Computed values

[GW (G₀W₀@PBE)] B1 PbTe, uniaxial strain ∥ [001]: +2.4%: calculated VBM–CBM gap = 1.06 eV [measured: unstrained PbTe (cubic, Fm-3m): band gap 0.29 eV (300 K)]
[HSE06@PBE] CdZnS2 (space group No. 6), biaxial ε∥ = +1.5%, (001) plane: calculated VBM–CBM gap = 2.39 eV
[HSE03] Cd8Se3Te5 (space group Pm), -3.6% uniaxial strain along [010]: calculated VBM–CBM gap = 0.78 eV
[GW (G₀W₀@PBE)] Mg3CdO4 (space group No. 221): calculated VBM–CBM gap = 2.83 eV
[GW (G₀W₀@PBE)] GaAl3B2N6 (space group No. 156), 12 GPa: calculated VBM–CBM gap = 5.11 eV
[B3LYP] Hf3TiO8 (space group No. 215): calculated VBM–CBM gap = 5.37 eV
[r2SCAN+rVV10] W3MoSe8 (space group No. 187): calculated VBM–CBM gap = 1.01 eV
[GW (G₀W₀@PBE)] Al4SeS3 (space group No. 156), at the lattice parameters of Ga4SeS3: calculated VBM–CBM gap = 2.02 eV
[DFT (LDA)] MgSnPbBr6 (space group No. 149), 6 GPa: calculated VBM–CBM gap = 1.47 eV
[r2SCAN+rVV10] AuAg2CuIn (space group No. 160): calculated VBM–CBM gap = 0.00 eV
[GFN1-xTB (tight binding)] GeSi2N4 (space group No. 6), +4.5% shear, axes [010] and [100]: calculated VBM–CBM gap = 3.71 eV
[DFT-PBE] NiPd2In (space group F-43m), at 2 GPa: calculated VBM–CBM gap = 0.00 eV
[DFT-PBE] antifluorite Rb2Se, biaxial ε∥ = +0.8%, (110) plane: calculated VBM–CBM gap = 1.76 eV
[WC] MoSSe (space group No. 187): calculated VBM–CBM gap = 0.66 eV [measured: MoSSe (P3m1): optical gap 1.68 eV (film, 1 layer, photoluminescence)]
[DFT-PBE] ZrMnAu (space group C2/m): calculated VBM–CBM gap = 0.00 eV
[HSE06@PBE] HfMoO5 (space group C2): calculated VBM–CBM gap = 3.67 eV
[DFT-PBEsol] Pt2CoNi2Al5 (space group No. 12), uniaxial strain ∥ [010]: -0.8%: calculated VBM–CBM gap = 0.00 eV
[DFT-r2SCAN] Al8P3As5 (space group Cm), Cm order with 33% unlike pairs: calculated VBM–CBM gap = 1.74 eV
[vdW-DF-C09] SnPbO2 (space group No. 36), biaxial ε∥ = +4.5%, (001) plane: calculated VBM–CBM gap = 1.28 eV
[HSE06@PBE] AgCl (space group No. 186): calculated VBM–CBM gap = 2.61 eV [measured: AgCl (rock-salt, Fm-3m): band gap 3.2 eV (300 K, indirect)]
[vdW-DF-C09] TaNbP2 (space group No. 7), biaxial ε∥ = +2%, (001) plane: calculated VBM–CBM gap = 0.00 eV
[DFT-PBEsol] ZrZn2Ge (space group No. 123): calculated VBM–CBM gap = 0.00 eV
[DFT-r2SCAN] Ta2O5 (space group No. 65): calculated VBM–CBM gap = 2.64 eV [measured: Ta2O5 (phase not stated): band gap 4.0 eV (n-type)]
[DFT-PBEsol] Hf5CN4 (space group No. 12), uniaxial strain ∥ [010]: -1.5%: calculated VBM–CBM gap = 0.00 eV
[DFT (LDA)] SrCaTa2O6 (space group No. 123), 8 GPa: calculated VBM–CBM gap = 0.00 eV
[DFT-PBE] hexagonal close-packed Tl, biaxial ε∥ = -0.5%, (0001) plane: calculated VBM–CBM gap = 0.00 eV [measured: unstrained Tl (P63/mmc): band gap 0 eV (a metal, no gap)]
[r2SCAN+rVV10] ZrMoN2 (space group P-6m2), +0.75% biaxial strain in the (0001) plane: calculated VBM–CBM gap = 0.00 eV
[HSE06@PBE] Ba2BiTaO6 (space group C2/m), -1.5% biaxial strain in the (100) plane (remark: doubtful: the step to a band edge, which was taken from another method's bands, may not hold here): calculated VBM–CBM gap = 3.53 eV [measured: Ba2BiTaO6 (R-3): band gap 3.2 eV (film, 40 nm, optical absorption)]
[DFT (LDA)] Sc4GaN5 (space group C2/m), +2% biaxial strain in the (100) plane, other dimensions held: calculated VBM–CBM gap = 0.33 eV
[DFT-PBEsol] HfFeB (space group No. 189): calculated VBM–CBM gap = 0.00 eV
[PBE+D3] Cd4SnGeSi2N8 (space group No. 1), at the lattice parameters of Zn4SnGeSi2N8: calculated VBM–CBM gap = 1.84 eV
[DFT-HSE06] Pb3Ti2SnO9 (space group P4mm), -2.4% biaxial strain in the (001) plane: calculated VBM–CBM gap = 2.64 eV